Calculated properties

Task: estimate the MACE-MPA-0+D3(BJ) (machine-learned potential) result for PbSiCl6 [C2, No. 5].
Answer: volume 29.1 Å³ per atom

Task: estimate the PBE+U result for Mn3MgO7 [R-3, No. 148].
Answer: volume 11.4 Å³ per atom

Q: What does DFT (LDA) give for MgB2TiO6 [R-3, No. 148]?
A: The volume is 8.9 Å³ per atom.

Q: What does PET-MAD-S 1.6+D3(BJ) (machine-learned potential) give for HfSSe [P3m1, No. 156]?
A: The volume is 23.6 Å³ per atom.

Q: What does DFT-PBEsol give for SnNa2TeO6 [R-3, No. 148]?
A: The volume is 11.7 Å³ per atom.
In the lab, SnNa2TeO6 (P21/c) shows a volume of 11.35 Å³/atom (diffraction).

Task: estimate the PET-OMat-S (machine-learned potential) result for ordered Sn0.375Si0.625 [Cm, No. 8].
Answer: volume 25.5 Å³ per atom

Q: What does DFT-PBEsol give for B2 YCd [Pm-3m, No. 221]?
A: The volume is 25.1 Å³ per atom.
In experiments on it, the volume is 25.72 Å³/atom (diffraction).

Q: What does PBE+D3(BJ) give for NbWS2Se2 [P3m1]?
A: The volume is 19.2 Å³ per atom.

Task: estimate the PBE+D3(BJ) result for WVS2Se2 [P3m1].
Answer: volume 18.2 Å³ per atom

Task: estimate the MACE-MPA-0+D3(BJ) (machine-learned potential) result for ordered Mg0.25Cd0.25Zn0.5O [Amm2, No. 38].
Answer: volume 13.7 Å³ per atom

Task: estimate the DFT (r2SCAN) result for ordered ZnS0.5Se0.5 [P3m1, No. 156] ((0001) in-plane biaxial strain of +2%).
Answer: volume 21.6 Å³ per atom

Task: estimate the DFT-PBEsol result for NiCuRu2 [Pmmm, No. 47].
Answer: volume 12.2 Å³ per atom